DFT results

tetragonal Rb2TlInF6 (#87) | r²SCAN+rVV10 | average volume per atom: 19.2 Å^3/atom
cubic Rb2LiLaF6 (#225) | DFT-r2SCAN | average volume per atom: 16.8 Å^3/atom
SrCS3 (R3c) | r²SCAN+rVV10 | average volume per atom: 22.1 Å^3/atom
rhombohedral Zr2MoTc3 (#166) | DFT-r2SCAN | average volume per atom: 17.3 Å^3/atom
tetragonal BaIn2Pb2 (#139) | DFT-PBEsol | average volume per atom: 32.8 Å^3/atom
rock-salt CuH | DFT-r2SCAN | average volume per atom: 7.1 Å^3/atom; vs experiment: CuH (P63mc): volume = 8.36 Å³/atom (diffraction)
orthorhombic Na2PtSe2 (#36) | r²SCAN+rVV10 | average volume per atom: 22.1 Å^3/atom
monoclinic Ca2Pd2In (#15) | DFT-r2SCAN | average volume per atom: 22.9 Å^3/atom
tetragonal K2Ba13S14 (#87) | DFT-r2SCAN | average volume per atom: 34.4 Å^3/atom
tetragonal KFeSe2 (#119) | DFT-r2SCAN | average volume per atom: 25.8 Å^3/atom
Sc2Hf3Si3 (P63/mcm) | DFT-r2SCAN | average volume per atom: 18.5 Å^3/atom
SrCuSbF (P4/nmm) | DFT-PBEsol | average volume per atom: 20.1 Å^3/atom
rhombohedral BaB4O7 (#148) | r²SCAN+rVV10 | average volume per atom: 11.6 Å^3/atom
tetragonal LiMgIn5 (#123) | DFT-r2SCAN | average volume per atom: 23.8 Å^3/atom
OsBe4Si (F-43m) | DFT-r2SCAN | average volume per atom: 9.0 Å^3/atom
monoclinic SrCaIBr3 (#4) | r²SCAN+rVV10 | average volume per atom: 32.9 Å^3/atom
BiSbS2I2 (Pmn21) | DFT-r2SCAN | average volume per atom: 32.3 Å^3/atom
cubic PdSn4 (#229) | DFT-r2SCAN | average volume per atom: 26.3 Å^3/atom; vs experiment: PdSn4 (Aea2): volume = 23.55 Å³/atom (diffraction)
trigonal LuAgSe2 (#156) | DFT-HSE06 | average volume per atom: 25.8 Å^3/atom
CoTh2N3 (Immm) | DFT-r2SCAN | average volume per atom: 14.1 Å^3/atom
tetragonal HfCu2 (#139) | DFT-r2SCAN | average volume per atom: 14.8 Å^3/atom
monoclinic CsHgScSe3 (#11) | r²SCAN+rVV10 | average volume per atom: 29.8 Å^3/atom
rhombohedral Li2BiSe2Br (#160) | DFT-r2SCAN | average volume per atom: 26.2 Å^3/atom
cubic CoIrBe2 (#225) | DFT-r2SCAN | average volume per atom: 9.9 Å^3/atom